First-principles data

Formula & Symmetry & System & Theory & Theoretical E_g (direct) [eV] & experimental value \\
\hline
Cd4Zn2SeS3Te2 & C2 & -4.5% biaxial strain in the (001) plane, other dimensions held & r²SCAN & 1.327 & - \\
ordered ZnS0.5Se0.5 & P3m1 & - & HSE & 2.682 & - \\
SrSiN2 & I-42d & on the lattice of SrGeN2 & mBEEF & 3.772 & unstrained SrSiN2 (P21/c): optical gap = 4.2 eV (roughly, at an unstated temperature) \\
CsRbP2F8 & C2 & on the lattice of CsRbAs2F8 & HSE & 6.243 & - \\
ordered Sc0.5Al0.5N & R3m & - & HSE & 4.372 & - \\
hexagonal ZnS & - & sheared by +0.75% between the [0001] and [1-100] axes & HSE & 3.450 & unstrained ZnS (2H, P63mc): band gap = 3.91 eV (2 K, gap at Gamma) \\
RhAgRb2H6 & P-3m1 & -4.5% (0001) biaxial strain, out-of-plane dimension fixed & mBEEF & 2.993 & - \\
MgSeO4 & I-4 & (001) in-plane biaxial strain of -1.5% & PBE0+SOC & 7.077 & - \\
InTe & Fmm2 & - & HSE12 & 1.299 & InTe (tetragonal TlSe-type, I4/mcm): band gap = 0.4 eV (77 K, scanning tunnelling spectroscopy) \\
Zn4BeSeTe4 & Imm2 & (100) in-plane biaxial strain of +1% & HSEsol & 2.163 & - \\
ordered TiPtGe0.5Sn0.5 & R3m & - & B3LYP & 2.211 & - \\
SnNaAs & P3m1 & - & HSE & 1.146 & SnNaAs (P63mc): smallest direct gap = 0.76 eV (powder, diffuse reflectance) \\
FeC4O4 & Ibam & - & DD-RSH-CAM+SOC & 5.190 & - \\
SO3 & P21/c & (010) in-plane biaxial strain of +2% & evGW@r2SCAN & 10.47 & - \\
YCdRbBr5Cl & P1 & - & DD-PBE0 & 6.162 & - \\
CsHS & P21/m & (010) in-plane biaxial strain of +0.5% & rSCAN & 3.512 & - \\
Al4Ga2PNAs4 & Cm & sheared by +3% between the [001] and [010] axes & MGGAC & 1.305 & - \\
YNaPoTe & R-3m & - & HSE & 2.622 & - \\
WPbBaO6 & P312 & under an applied pressure of 4 GPa & DFT-LDA & 1.547 & - \\
SnCs2Cl4Br2 & I4/mmm & - & r²SCAN & 2.526 & - \\
HfSn3O8 & P2/m & - & DD-PBE0 & 4.089 & - \\
HgZn3SeTe3 & R3m & - & GW (G0W0@r2SCAN) & 0.731 & - \\
InRb2CsBr3Cl & Pm & (001) in-plane biaxial strain of -1.6% & sX-LDA & 3.724 & - \\
Ga6InP7 & R3m & - & HSE & 2.031 & - \\